Relaxed structures from a DFT study of 2H-MoS2 (P63/mmc) with Cl on 2.08% of the S sites (7.7×10²⁰ cm⁻³); bulk layered crystal, periodic array of neutral dopants, at the undoped r2SCAN+rVV10 lattice

They can include metastable forms, forms that only their symmetry keeps from distorting, and reference structures, such as a clean host or a free molecule. Many lattices were held, and may come from another functional.

A doped cell (1 Cl, 24 Mo and 47 S atoms, net moment 0.8 μB), relaxed in r2SCAN+rVV10 on the undoped crystal's lattice:
72
Lattice="0 10.9923 0 -9.5196 5.4962 0 0 0 12.4361" pbc="T T T"
S -1.587 0.916 1.546
S -6.346 3.664 1.549
S -3.173 3.664 1.548
S 0 3.664 1.546
S -7.933 6.412 1.546
S -4.759 6.412 1.549
S -1.587 6.413 1.549
S -6.346 9.16 1.548
S -3.174 9.16 1.549
S 0 9.16 1.548
S -7.933 11.909 1.549
S -4.76 11.908 1.549
Mo -3.173 1.832 3.107
Mo 0 1.832 3.105
Mo -7.933 4.58 3.107
Mo -4.76 4.58 3.108
Mo -1.587 4.58 3.107
Mo -6.347 7.328 3.107
Mo -3.173 7.328 3.108
Mo 0 7.328 3.108
Mo -7.933 10.076 3.107
Mo -4.76 10.076 3.108
Mo -1.586 10.076 3.107
Mo -6.346 12.824 3.108
S -1.587 0.916 4.664
S -6.347 3.664 4.666
S -3.172 3.664 4.666
S 0 3.664 4.664
S -7.933 6.412 4.664
S -4.76 6.413 4.666
S -1.587 6.412 4.666
S -6.347 9.16 4.666
S -3.173 9.16 4.666
S 0 9.161 4.666
S -7.933 11.908 4.666
S -4.76 11.909 4.666
Cl 0 1.832 7.646
S -4.751 4.575 7.776
S -1.59 4.594 7.77
S -6.332 7.324 7.77
S -3.173 7.328 7.773
S 0 7.339 7.776
S -7.929 10.09 7.77
S -4.769 10.071 7.776
S -1.597 10.066 7.77
S -6.346 12.824 7.773
S -3.187 12.82 7.77
S -7.923 15.562 7.77
Mo -6.343 3.663 9.331
Mo -3.163 3.658 9.332
Mo 0 3.705 9.331
Mo -7.897 6.392 9.331
Mo -4.758 6.41 9.331
Mo -1.586 6.415 9.331
Mo -6.357 9.154 9.332
Mo -3.176 9.159 9.331
Mo 0 9.172 9.332
Mo -7.934 11.911 9.331
Mo -4.762 11.906 9.331
Mo -1.622 11.888 9.331
S 0 1.832 10.842
S -7.924 4.585 10.894
S -4.752 4.576 10.889
S -1.578 4.586 10.894
S -6.346 7.318 10.894
S -3.173 7.328 10.893
S 0 7.337 10.889
S -7.942 10.082 10.894
S -4.767 10.072 10.889
S -1.596 10.081 10.894
S -6.346 12.824 10.893
S -3.174 12.814 10.894

A doped cell (1 Cl, 24 Mo and 47 S atoms, net moment 1 μB), relaxed in r2SCAN+rVV10 on the undoped crystal's lattice:
72
Lattice="0 10.9923 0 -9.5196 5.4962 0 0 0 12.4361" pbc="T T T"
S -1.588 0.916 1.545
S -6.346 3.665 1.548
S -3.175 3.665 1.547
S -0.001 3.665 1.545
S -7.934 6.413 1.545
S -4.76 6.412 1.548
S -1.588 6.413 1.548
S -6.347 9.162 1.547
S -3.175 9.16 1.547
S -0.002 9.16 1.547
S -7.934 11.91 1.547
S -4.762 11.909 1.548
Mo -3.175 1.833 3.105
Mo -0.002 1.833 3.103
Mo -7.934 4.581 3.105
Mo -4.761 4.581 3.107
Mo -1.588 4.581 3.105
Mo -6.347 7.329 3.105
Mo -3.175 7.329 3.106
Mo -0.001 7.329 3.106
Mo -7.934 10.078 3.104
Mo -4.761 10.077 3.106
Mo -1.588 10.076 3.104
Mo -6.348 12.826 3.106
S -6.348 3.665 4.665
S -3.174 3.664 4.664
S -0.001 3.667 4.659
S -7.934 6.413 4.661
S -4.762 6.413 4.665
S -1.588 6.413 4.664
S -6.348 9.16 4.664
S -3.174 9.161 4.664
S -0.001 9.162 4.664
S -7.934 11.909 4.664
S -4.761 11.909 4.664
S -1.59 11.907 4.659
Cl -0.109 1.895 7.576
S -7.922 4.593 7.794
S -4.76 4.58 7.787
S -1.602 4.603 7.762
S -6.352 7.313 7.794
S -3.179 7.328 7.773
S 0 7.338 7.77
S -7.923 10.087 7.766
S -4.768 10.071 7.77
S -1.591 10.062 7.766
S -6.349 12.829 7.773
S -3.2 12.826 7.762
Mo -3.164 3.659 9.329
Mo -0.008 3.685 9.299
Mo -4.748 6.415 9.346
Mo -1.586 6.418 9.327
Mo -6.351 9.158 9.331
Mo -3.176 9.161 9.326
Mo 0 9.165 9.331
Mo -7.935 11.91 9.326
Mo -4.764 11.905 9.327
Mo -1.609 11.905 9.299
Mo -6.343 14.644 9.346
Mo -7.872 6.377 9.413
S -9.516 7.326 10.836
S -4.745 4.572 10.897
S -1.567 4.578 10.881
S -6.314 7.336 10.924
S -3.16 7.335 10.895
S 0 7.33 10.887
S -7.951 10.072 10.876
S -4.762 10.075 10.887
S -1.592 10.094 10.876
S -6.346 12.809 10.895
S -3.162 12.809 10.881
S -7.923 15.54 10.924
